[HSE06 hybrid DFT] cesium hexachlorozirconate(1 1 0) (Fm-3m, cubic), t_film = 14.6 Å: calculated lowest direct bandgap = 5.066 eV; vs measured: Cs2ZrCl6 (Fm-3m): optical gap = 4.77 eV (nanostructure, UV-visible absorption onset)
[HISS] Be3ZnO4 (beryllium zinc oxide) (I-42m, tetragonal): calculated lowest direct bandgap = 7.506 eV
[HSEsol] CsK4H5 (cesium potassium hydride) (C2/m, monoclinic): calculated lowest direct bandgap = 3.834 eV
[DFT (PBEsol)] Sc2Ag2SnS6 (scandium silver tin sulfide) (C2/m, monoclinic), (0 1 0) slab, t_film = 5.6 Å: calculated lowest direct bandgap = 1.050 eV
[HSE06 hybrid DFT] CdZn4SSe4(1 0 0) (I-4m2, tetragonal), t_film = 8.0 Å: calculated lowest direct bandgap = 2.617 eV
[AM05] LaYAsSb(11-20) (R3m, rhombohedral), t_film = 6.5 Å (remark: doubtful: the gap is so narrow that the bands may be crossed or inverted): calculated lowest direct bandgap = 0.143 eV
[DFT (PBEsol)] K2NaSbO4 (I-4): calculated lowest direct bandgap = 2.811 eV
[PBEsol+D3(BJ)] Zn3S2Se(11-20) (P3m1, trigonal), t_film = 3.9 Å: calculated lowest direct bandgap = 2.710 eV
[HSEsol] SrBiO2Br(1 1 0) (P21/m, monoclinic), t_film = 10.8 Å: calculated lowest direct bandgap = 4.306 eV
[r2SCAN+D3(BJ)] YBiO4 (C2/c), (010) surface, 16.6 Å film: calculated lowest direct bandgap = 1.405 eV
[HSEsol] Cs2PoI6 (Fm-3m): calculated lowest direct bandgap = 2.663 eV
[HSE06 hybrid DFT] PbFAt (P4/nmm, tetragonal), nanosheet, 1 layer thick: calculated lowest direct bandgap = 3.071 eV
[HSE06 hybrid DFT] Mg2Cd3S5 (magnesium cadmium sulfide) (R-3m, rhombohedral), (11-20) slab, t_film = 5.6 Å: calculated lowest direct bandgap = 0.453 eV
[HSE12s] orthorhombic BaCu2Se2(0 0 1), t_film = 21.3 Å: calculated lowest direct bandgap = 1.715 eV; vs measured: bulk BaCu2Se2 (Pnma): band gap = 1.8 eV (powder, 295 K, diffuse reflectance)
[HSEsol] BeCN2(1 1 0) (I-42d, tetragonal), t_film = 10.9 Å: calculated lowest direct bandgap = 5.757 eV
[vdW-DF3-opt2] ZrPt2S6 (zirconium platinum sulfide) (C2/m, monoclinic): calculated lowest direct bandgap = 1.031 eV
[DFT-LDA] HgSnS (mercury tin sulfide) (P3m1, trigonal), (11-20) slab, t_film = 3.9 Å: calculated lowest direct bandgap = 1.311 eV
[rev-vdW-DF2] Sr2AsI, (11-20) film, about 9 Å thick (on the ordered crystal's own axes), with P for the outermost As: calculated lowest direct bandgap = 1.067 eV
[HSE06 hybrid DFT] calcium thiosilicate (Fddd, orthorhombic): calculated lowest direct bandgap = 3.885 eV
[DFT-LDA] CaHgBr2 (calcium mercury bromide) (R-3m, rhombohedral), (11-20) slab, t_film = 8.3 Å: calculated lowest direct bandgap = 1.477 eV
[DFT (PBEsol)] MgZn4Se4Te (Imm2), (010) surface, 6.1 Å film: calculated lowest direct bandgap = 1.525 eV
[HISS] gamma-tellurium(IV) oxide(1 0 0) (P212121, orthorhombic), t_film = 4.3 Å: calculated lowest direct bandgap = 5.492 eV; vs measured: bulk TeO2 (alpha-TeO2 (paratellurite), P41212): smallest direct gap = 3.79 eV (powder, diffuse reflectance spectroscopy)
[HISS] InSb3S2Te4 (P1, triclinic), nanosheet, 1 layer thick: calculated lowest direct bandgap = 1.499 eV, hole effective mass (harmonic mean over directions) = 0.405 m_e
[HISS+SOC] Cu2CdGeS3Te(0 1 0) (Cm, monoclinic), t_film = 11.9 Å: calculated lowest direct bandgap = 2.376 eV